Computed values

At the PBEsol level, K3H2F [#164] shows a ΔHf of -1.1 eV atom⁻¹.
At the HSE06 level, AuIn2Cu2Sb [#166] (remark: doubtful: it includes the strain energy of another functional's geometry) shows a ΔHf of -0.1 eV atom⁻¹.
At the MACE-MPA-0 (machine-learned potential) level, Ag3Sb [#59] shows a ΔHf of 0.0 eV atom⁻¹. As measured, it has a formation enthalpy of -0.5199 kJ/mol (powder).
At the SCAN+rVV10 level, Ba2NbO4 [#139] shows a ΔHf of -3.1 eV atom⁻¹.
At the vdW-DF2 level, ordered TaSi0.5Ge0.5 [#10] shows a ΔHf of 0.1 eV atom⁻¹.
At the rVV10 level, PtNbSe4 [#10] shows a ΔHf of -0.4 eV atom⁻¹.
According to rVV10, NbTe2Br2 [#2] has a ΔHf of -0.7 eV atom⁻¹.
At the optB86b-vdW level, Sn2PtS3Te3 [#156] shows a ΔHf of -0.3 eV atom⁻¹.
According to BLYP, PdAl4Si [I41/amd] (remark: doubtful: it includes the strain energy of another functional's geometry) has a ΔHf of -0.4 eV atom⁻¹.
At the HSE06 level, AgPtCu [#129] shows a ΔHf of -0.1 eV atom⁻¹.
At the TPSS level, AuPd2In [#123] (remark: doubtful: it includes the strain energy of another functional's geometry) shows a ΔHf of -0.5 eV atom⁻¹.
At the r2SCAN+rVV10 level, ordered CoGa0.25Al0.75 [#47] shows a ΔHf of -0.5 eV atom⁻¹.